DFT results

According to SevenNet-0 (machine-learned potential), PbFCl-type GdOCl (+3% uniaxial strain along [001]) has a volume of 18.2 Å³/atom. According to HSE06 hybrid DFT, Ni8AuInSn2 (space group P3m1) (at 8 GPa) has a volume of 12.8 Å³/atom. According to rVV10, C4Br6 (space group R-3m, No. 166) (at 4.5 GPa) has a volume of 21.2 Å³/atom. According to GGA-PBEsol, Fe5PdNi6 (space group Cmmm, No. 65) has a volume of 11.1 Å³/atom. According to mBEEF, BaHfSb2O8 (space group C2/m, No. 12) has a volume of 17.6 Å³/atom. According to GGA-PBEsol, Au2Ga2S3Te (space group C2) has a volume of 22.8 Å³/atom. According to rev-vdW-DF2, Sn2SSe (space group Pmn21) has a volume of 25.9 Å³/atom. According to GGA-PBEsol, Co2GaGe (space group Fm-3m) (+1.5% uniaxial strain along [111]) has a volume of 11.7 Å³/atom. According to DFT-LDA, NpP2 (space group P4/nmm, No. 129) has a volume of 17.0 Å³/atom. According to r2SCAN meta-GGA, MgCdZn4Se6 (space group P3m1, No. 156) has a volume of 24.3 Å³/atom. At the rev-vdW-DF2 level, Al2GaTe3 (space group C2/m, No. 12) shows a volume of 31.1 Å³/atom. According to GGA-PBEsol, CSi5 (space group C222, No. 21) (+1.5% biaxial strain in the (010) plane) has a volume of 16.5 Å³/atom. At the GAM level, Sc2InN (space group R-3m, No. 166) shows a volume of 17.7 Å³/atom. According to DFT-LDA, B2 SrO (at 15 GPa) has a volume of 12.6 Å³/atom. Experimentally, SrO (Fm-3m) at ambient pressure has a volume of 17.18 Å³/atom (diffraction). According to r2SCAN meta-GGA, NiRuAl3 (space group I4mm, No. 107) has a volume of 13.0 Å³/atom. At the HSE06+D3 level, Hf3PtS2Se6 (space group P2/m, No. 10) (+0.5% uniaxial strain along [010]) shows a volume of 24.0 Å³/atom. According to r2SCAN meta-GGA, ZrTi5C4 (space group P3m1, No. 156) has a volume of 12.9 Å³/atom. According to r2SCAN meta-GGA, HfZrO4 (space group I4_1/amd, No. 141) has a volume of 10.8 Å³/atom. According to OFR2, B11 TiAg (space group P4/nmm) has a volume of 16.8 Å³/atom. When TiAg (P4/mmm) is measured, the volume is 17.17 Å³/atom (diffraction). According to rigid-ion Morse (force field), TiSiO4 (space group Pmmm) has a volume of 9.4 Å³/atom. According to rSCAN, LiF2H (space group R-3m) (+4.5% biaxial strain in the (11-20) plane) has a volume of 8.7 Å³/atom. At the vdW-DF-C09 level, Ta2GaSi (space group P63/mmc) shows a volume of 17.3 Å³/atom. At the GGA-PBEsol level, InB2Sb3 (space group Imm2) shows a volume of 22.4 Å³/atom. At the GGA-PBEsol level, SrBaHf2O6 (space group P4/mmm) shows a volume of 14.2 Å³/atom.